Task: estimate the LAK result for cubic tantalum (space group Im-3m, cubic).
Answer: computed band gap 0.00 eV
When it is measured, the band gap is 0 eV (a metal, no gap).